## monoclinic B2NP (space group C2/m, no. 12)
DFT-LDA results
volume: 11.9 Å³/atom

## rhombohedral SnGeSi4N8 (space group R3m, no. 160)
GFN1-xTB (tight binding) results
volume: 9.5 Å³/atom

## Mg2GeSiN4 (space group Pc)
PET-OMat-S (machine-learned potential) results
volume: 11.5 Å³/atom

## monoclinic ZrSnS2Se2 (space group C2, no. 5), +3% axial strain in the [010] direction
PET-OMat-S (machine-learned potential) results
volume: 33.1 Å³/atom

## rhombohedral CdZnSeTe (space group R3m, no. 160), (0001) biaxial strain, ε = +0.8%
PET-MAD-S 1.6 (machine-learned potential) results
volume: 29.0 Å³/atom

## hexagonal tin nitride Sn3N4 (space group P63/m, no. 176), 20 GPa
DFT (PBEsol) results
volume: 14.5 Å³/atom

## Hg4SeTe3 (space group P-43m), -1.2% uniaxial strain along [111]
DFT (PBE) results
volume: 35.2 Å³/atom

## monoclinic KCrAs2S7 (space group C2, no. 5), (001) biaxial strain, ε = +2.4%
SevenNet-0 (machine-learned potential) results
volume: 27.8 Å³/atom

## Ga2NP (space group Amm2)
DFT-LDA results
volume: 17.2 Å³/atom

## CuGaPCl (space group I212121)
DFT (PBE) results
volume: 21.9 Å³/atom

## cubic Co (space group Fm-3m, no. 225), magnetic moments reversed on every other (111) plane
DFT (PBEsol) results
volume: 9.8 Å³/atom
lab value: Co (Fm-3m): volume 11.13 Å³/atom (diffraction)

## monoclinic TaMo3S5Te3 (space group Pm, no. 6)
PBE+D3(BJ) results
volume: 20.0 Å³/atom

## InGaP2 (space group P3m1)
DFT (PBE) results
volume: 23.6 Å³/atom

## hexagonal Ti3C2Ge (space group P63/mmc, no. 194)
PET-OMat-S (machine-learned potential) results
volume: 12.4 Å³/atom

## orthorhombic ordered Zr0.5Ti0.5Si (space group Pmn21, no. 31)
DFT (PBE) results
volume: 16.4 Å³/atom

## NdCoPb4 (space group Cmcm)
DFT (PBE) results
volume: 26.7 Å³/atom

## orthorhombic ordered Zr0.5Ti0.5O2 (space group Cmmm, no. 65)
PET-MAD-S 1.6+D3(BJ) (machine-learned potential) results
volume: 11.5 Å³/atom

## orthorhombic ordered W0.5Mo0.5N (space group Imm2, no. 44)
PET-OMAD-S (machine-learned potential) results
volume: 9.9 Å³/atom

## tetragonal strontium calcium copper oxide SrCaCu2O4 (space group I4/mmm, no. 139)
DFT (PBE) results
volume: 12.8 Å³/atom

## tetragonal magnesium titanium oxide MgTiO3 (space group P4mm, no. 99)
MACE-MPA-0+D3(BJ) (machine-learned potential) results
volume: 12.6 Å³/atom
lab value: MgTiO3 (R-3): volume 10.25 Å³/atom (diffraction)

## cubic silver nickel fluoride Ag4NiF7 (space group F-43m, no. 216)
PBE+U results
volume: 18.3 Å³/atom

## hexagonal titanium vanadium aluminum nitride Ti2V2AlN3 (space group P63mc, no. 186), 4 GPa
PET-OMAD-S (machine-learned potential) results
volume: 10.3 Å³/atom

## orthorhombic ZrGeO4 (space group Pmn21, no. 31)
PET-OMAD-S (machine-learned potential) results
volume: 11.1 Å³/atom
lab value: ZrGeO4 (I41/a): volume 10.41 Å³/atom (diffraction)

## orthorhombic Nb5V2C3N4 (space group Imm2, no. 44), (001) biaxial strain, ε = -2.4%
DFT (PBEsol) results
volume: 9.9 Å³/atom

## trigonal Al8P2As3Sb3 (space group P3m1, no. 156), +1.2% axial strain in the [0001] direction
DFT (PBE) results
volume: 25.4 Å³/atom

## rhombohedral ordered Sn0.2Si0.8C (space group R3m, no. 160), (10-10) biaxial strain, ε = +1%
GFN1-xTB (tight binding) results
volume: 11.8 Å³/atom

## trigonal GaAl5P3As3 (space group P3m1, no. 156), (0001) biaxial strain, ε = +2%
PBEsol+D3(BJ) results
volume: 21.8 Å³/atom

## tetragonal ordered Mg0.5Cd0.5Te (space group P-4m2, no. 115)
DFT (PBEsol) results
volume: 34.4 Å³/atom

## MnFeCo2Ni4 (space group Pmm2), +2% uniaxial strain along [100]
DFT (PBE) results
volume: 11.3 Å³/atom

## Pb3Si3N8 (space group Pm)
PET-OMat-S (machine-learned potential) results
volume: 14.2 Å³/atom

## MgCdSSe (space group R3m)
DFT (PBEsol) results
volume: 20.3 Å³/atom

## monoclinic ordered Sc0.75In0.25N (space group P21/m, no. 11)
DFT (PBE) results
volume: 11.9 Å³/atom